DFT results

BiSb$_3$S$_2$Te$_4$ (space group Pm, no. 6) / HSE06+D3 / volume per atom: 31 Å³ per atom
ScNiAlN (space group P4/nmm, no. 129) / PBEsol / volume per atom: 13 Å³ per atom
Sc$_2$Hf$_2$Co$_3$ (space group R-3m, no. 166) / r²SCAN+rVV10 / volume per atom: 17 Å³ per atom
BaCu$_2$InS$_4$ (space group I-42m, no. 121) / PBEsol / volume per atom: 21 Å³ per atom
Sc$_3$RhNi$_2$Sn$_3$ (space group P-62m, no. 189) / PET-OMat-S (machine-learned potential) / volume per atom: 18 Å³ per atom
Nb6AgHg3 (space group Amm2) / HSE06 / volume per atom: 19 Å³ per atom
InGa$_2$S$_4$ (space group Pm, no. 6) / BEEF-vdW / volume per atom: 22 Å³ per atom
Hf$_3$V$_2$S$_{10}$ (space group C2/m, no. 12) / rVV10 / volume per atom: 21 Å³ per atom
PbCdSn$_2$Te$_4$ (space group C2/m, no. 12) / r²SCAN+rVV10 / volume per atom: 31 Å³ per atom
Ca4LaSe5 (space group I4/mmm) / PET-OMat-S (machine-learned potential) / volume per atom: 27 Å³ per atom
V2O5 (space group C2/m) / rVV10 (remark: doubtful: it relaxed to a cell whose proportions differ from the given one's by over 8%) / volume per atom: 13 Å³ per atom; vs experimental value: volume 12.42 Å³/atom (diffraction)
KNaMnH$_6$ (space group F-43m, no. 216) / r²SCAN / volume per atom: 13 Å³ per atom
Lu$_4$Te$_3$S$_3$O (space group C2, no. 5) / MACE-MPA-0 (machine-learned potential) / volume per atom: 24 Å³ per atom
AuCu (space group Pm-3m) / r²SCAN+SOC / volume per atom: 14 Å³ per atom; vs experimental value: AuCu (P4/mmm): volume 14.39 Å³/atom (diffraction)
Cu3Au5In (space group Imm2) / PET-MAD-S 1.6 (machine-learned potential) / volume per atom: 16 Å³ per atom
PbS (space group P2$_1$/m, no. 11) / r²SCAN / volume per atom: 30 Å³ per atom; vs experimental value: PbS (Fm-3m): volume 25.91 Å³/atom (150 K, diffraction)
BaCu2Al (space group R-3m) / PET-OMAD-S (machine-learned potential) / volume per atom: 22 Å³ per atom
In$_8$SiGe$_3$O$_4$ (space group C2, no. 5) / PBEsol / volume per atom: 21 Å³ per atom
Fe$_4$TeSe$_3$S$_4$ (space group Cm, no. 8) / PBEsol / volume per atom: 15 Å³ per atom
monoclinic Ba$_2$BiSbO$_6$ / SevenNet-0+D3(BJ) (machine-learned potential) / volume per atom: 16 Å³ per atom; vs experimental value: volume 15.54 Å³/atom (diffraction)
K$_3$RbCu$_2$Au$_2$Cl$_4$Br$_8$ (space group P-4m2, no. 115) / PBEsol / volume per atom: 29 Å³ per atom
LaAu3As2 (space group P-1) / PBEsol / volume per atom: 21 Å³ per atom
MgCd3Te3Se (space group R3m) / PBEsol / volume per atom: 32 Å³ per atom
Sr2SnP2 (space group Cmc21) / HSE06 / volume per atom: 28 Å³ per atom
Bi$_5$AsSb$_2$Se$_4$Te$_8$ (space group Pm, no. 6) / rev-vdW-DF2 / volume per atom: 31 Å³ per atom
Ni$_3$PtTiSi$_3$ (space group Cmm2, no. 35) / r²SCAN / volume per atom: 13 Å³ per atom
Sc2Pd12BiSb (space group I4/mmm) / SOGGA / volume per atom: 16 Å³ per atom
MoRh2Cu (space group I4/mmm) / HSE03 / volume per atom: 13 Å³ per atom
Na$_2$LiPSe$_4$ (space group I-4, no. 82) / HSE06 / volume per atom: 25 Å³ per atom
Sc3TiNi2Pd2 (space group F222) / PET-OMat-S (machine-learned potential) / volume per atom: 17 Å³ per atom
MgZrRhZn (space group F-43m, no. 216) / MACE-MPA-0 (machine-learned potential) / volume per atom: 17 Å³ per atom
Mg$_3$MoN$_4$ (space group C2/m, no. 12) / SevenNet-l3i5+D3(BJ) (machine-learned potential) / volume per atom: 12 Å³ per atom